DFT results

SevenNet-0 (machine-learned potential) run on BaAl2HfO6 (Imm2) (remark: without LO-TO splitting) finished: highest Γ-point phonon frequency = 754 1/cm
MACE-MPA-0 (machine-learned potential) run on GeTa2C2Sn (P3m1), +0.5% biaxial strain in the (0001) plane finished: atomic volume = 17 A^3/atom
LDA run on MoWS₄, isolated sheet finished: CBM depth below vacuum = 4.2 eV
r2SCAN run on B1 AlN finished: computed direct band gap = 6.624 eV; vs experiment: AlN (F-43m): smallest direct gap 5.93 eV (film, spectroscopic ellipsometry)
CHGNet 0.3.0 (machine-learned potential) run on antipolar orthorhombic HfO₂, (001) in-plane biaxial strain of -1.6% finished: atomic volume = 11 A^3/atom; vs experiment: unstrained HfO2 (Pbca): volume 11.04 Å³/atom (diffraction)
WC run on Zr2Sn2SSe7, sheet, +1.2% uniaxial strain in its plane, at right angles to a shortest lattice vector finished: density of electronic states g(E) within roughly 0.2 eV on either side of the Fermi level = 0.198 states/eV per atom
PBEsol run on In₂Ga₂PSb₃ (#38), (001) plane strained biaxially by +2.4%, remaining dimensions unchanged finished: E_strain = 10.86 meV atom⁻¹, ⟨σ_∥⟩ (tension positive) = 2.406 GPa
PBE run on fluorite-type CoSi₂ (#225), +0.5% uniaxial deformation along [111] finished: computed band gap E_g = 0.0 eV
PBE run on BiLuO₃ (#156) finished: C44 = 54.86 GPa
vdW-DF-cx run on 1T-TiTe₂ (#164) finished: density of electronic states g(E) within roughly 0.2 eV on either side of the Fermi level = 0.467 states/eV per atom, mean Fermi velocity ⟨v_F⟩ = 4.201 10⁵ m/s
r2SCAN run on KSbO₃ (#62), (100) plane strained biaxially by +2.4%, remaining dimensions unchanged finished: computed direct band gap = 0.175 eV
PBEsol run on PbSn₉ (#5), P = 1 GPa (remark: doubtful: the k-mesh, or the interpolation on it, may be too coarse) finished: a-axis length = 10.37 Å, length of lattice vector b = 8.324 Å, unit-cell parameter c = 6.235 Å
PBEsol run on SiWO₅ (#6) (remark: doubtful) finished: electron band mass = 2.34 m₀
PBE+D3(BJ) run on trigonal Te, P = 1.5 GPa finished: minimum optical phonon frequency ω_min at the Γ point (imaginary modes negative) = 82.28 1/cm
r2SCAN run on InGa₂Al₃N₆ (#8), +0.5% uniaxial deformation along [001] finished: a-axis length = 16.68 Å, length of lattice vector b = 3.188 Å, unit-cell parameter c = 5.219 Å, calculated density = 5.019 g/cm³, mean NN distance = 1.915 Å, minimum first-shell distance around N = 1.852 Å
r2SCAN run on Hf₂CSe₂ (#139) finished: computed band gap E_g = 0.0 eV
r2SCAN run on Ga₃Te₂S (#164), P3̄m1-ordered, unlike-pair fraction 17% finished: density of electronic states g(E) within roughly 0.4 eV on either side of the Fermi level = 0.367 states/eV per atom, total energy with respect to the P3̄m1 configuration with 33% unlike-atom pairs = -10.16 meV atom⁻¹
optB88-vdW run on P₂Se₅ (#43), (100) in-plane biaxial strain of +1.2% finished: atomic volume = 29 A^3/atom; vs experiment: unstrained P2Se5 (P21/c): volume 26.97 Å³/atom (295 K, diffraction)
EAM (force field) run on PdNi₂ (#194) (remark: without LO-TO splitting) finished: highest Γ-point phonon frequency = 252 1/cm
PBE+D2 run on Y₂Ga₅BN₈ (#156), P = 9 GPa finished: computed direct band gap = 1.669 eV
PET-OMat-S (machine-learned potential) run on BaPb₂S₃ (#164) finished: atomic volume = 29 A^3/atom
r2SCAN run on tetragonal AgGaS₂ finished: incompressibility = 69 GPa; vs experiment: bulk modulus 60 GPa (chalcopyrite)
r2SCAN run on Hg₆STe₅ (#115) finished: calculated density = 7.652 g/cm³, mean NN distance = 2.788 Å, a-axis length = 4.592 Å, unit-cell parameter c = 19.29 Å, average nearest-neighbor distance at the 4-coordinate Hg site = 2.805 Å
MACE-MPA-0 (machine-learned potential) run on Sn₃N₄ (#159) finished: minimum optical phonon frequency ω_min at the Γ point (imaginary modes negative) = 63.49 1/cm